Computed values

Experimentally, AlP (F-43m) has a band gap of 2.45 eV (300 K, indirect absorption edge). With GGA-PBE, we obtain for wurtzite AlP (P63mc) a calculated E$_g$ of 1.93 eV.

Calculations on In2GaAl3N6 (Cm) (+1.5% biaxial strain in the (001) plane) with GGA-PBEsol yield a volume per atom of 12.3 A^3/atom.

Calculations on Bi2FeAlO6 (R3) (+1.5% uniaxial strain along [0001]) with GGA-PBEsol (remark: not the ground state) yield a calculated E$_g$ of 0.80 eV.

Calculations on the titanium niobium nitride TiNbN$_2$ (P4/mmm) (+1.5% isotropic strain within the (001) plane) with PET-MAD-S 1.6 (machine-learned potential) yield a strain energy of 8.490 meV/atom and a mean in-plane stress σ$_∥$ (positive = tensile) of 8.548 GPa.

With mBJ, we obtain for Zn4S3Te (Cm) (remark: doubtful) a m$_h$* (harmonic average over directions) of 0.470 m0.

In the lab, unstrained Tl2As2SnS6 (P-3) shows an optical gap of 1.68 eV (at an unstated temperature, by diffuse reflectance). Calculations on Tl$_2$As$_2$SnS$_6$ (P-3) (-2.4% isotropic strain within the (0001) plane) with GLLB-SC yield a calculated E$_g$ of 2.23 eV.

Calculations on WMoS3Se (P3m1) with DFT-LDA yield a formation enthalpy of -0.95 eV/atom.

In the lab, ZnSe (F-43m) shows a density of 5.26 g/cm³ (300 K). Calculations on the zinc selenide ZnSe (P6$_2$22) with GGA-PBEsol yield a ρ of 5.936 g/cm^3, an average nearest-neighbor distance ⟨d$_{NN}$⟩ of 2.477 angstrom, a lattice parameter a of 3.947 angstrom, a unit-cell edge length c of 8.978 angstrom and a mean distance between the selenium site and the 4 closest atoms of 2.477 angstrom.

In experiments on ThAs (Fm-3m), the volume is 26.62 Å³/atom (diffraction). Calculations on ThAs (Pm-3m) with PBEsol+SOC yield a volume per atom of 23.4 A^3/atom.

Calculations on TiMoN2 (P-6m2) (-1% biaxial strain in the (10-10) plane) with PET-OMat-S (machine-learned potential) yield a volume per atom of 9.8 A^3/atom.

Calculations on the potassium strontium vanadium oxide KSrVO$_4$ (Pnma) (+1.5% isotropic strain within the (100) plane) with GGA-PBE yield a strain energy of 2.001 meV/atom and a mean in-plane stress σ$_∥$ (positive = tensile) of 1.537 GPa.

With r²SCAN, we obtain for TiSiC$_2$ (P3m1) (+1.5% isotropic strain within the (0001) plane) a volume per atom of 12.0 A^3/atom.

With mBJ, we obtain for La2ScAlO6 (P4/mmm) a calculated E$_g$ (direct) of 3.422 eV.

Calculations on the magnesium mercury cadmium sulfide MgHgCd$_3$S$_5$ (R3m) with GGA-PBEsol yield a ρ of 4.894 g/cm^3, an average nearest-neighbor distance ⟨d$_{NN}$⟩ of 2.505 angstrom, a lattice parameter a of 4.113 angstrom, a unit-cell edge length c of 50.20 angstrom and a mean distance between the cadmium site and the 4 closest atoms of 2.525 angstrom.

Calculations on AlTaN2O (C2/m) with HSE06@PBE yield a calculated E$_g$ of 2.65 eV.

Calculations on In2GaAl3P2N4 (P1) (+2.4% biaxial strain in the (001) plane) with GGA-PBE yield a m$_h$* (harmonic average over directions) of 0.356 m0, a strain energy of 12.09 meV/atom and a mean in-plane stress σ$_∥$ (positive = tensile) of 5.325 GPa.